DFT results

crystal	symmetry	lab value	functional	atomic volume [Å^3/atom]
scheelite-type lutetium vanadate	-	LuVO4 (I41/amd): volume = 12.80 Å³/atom (298 K, diffraction)	r2SCAN meta-GGA	11.3
PbSn2GeTe4	R3m, rhombohedral	-	r2SCAN+rVV10	31.1
Be3SiAs2Se2	P-4m2, tetragonal	-	r2SCAN meta-GGA	18.1
PdSnTe	P213	-	r2SCAN+rVV10	23.3
SrY3Te4	I4/mmm, tetragonal	-	r2SCAN+rVV10	30.5
HgAl2O4	Fd-3m, cubic	-	r2SCAN meta-GGA	10.8
NaTl2LaS3	P21/m, monoclinic	-	r2SCAN+rVV10	28.2
LaIrB	P21/c, monoclinic	-	DFT (PBEsol)	18.7
HgIn2GeP4	I-42m, tetragonal	-	HSE06 hybrid DFT	24.0
Rb2LiYCl6	Fm-3m	-	r2SCAN+rVV10	26.9
Y2CTe	R-3m, rhombohedral	-	r2SCAN+rVV10	22.2
Sc2NbCo2	Immm, orthorhombic	-	r2SCAN meta-GGA	16.9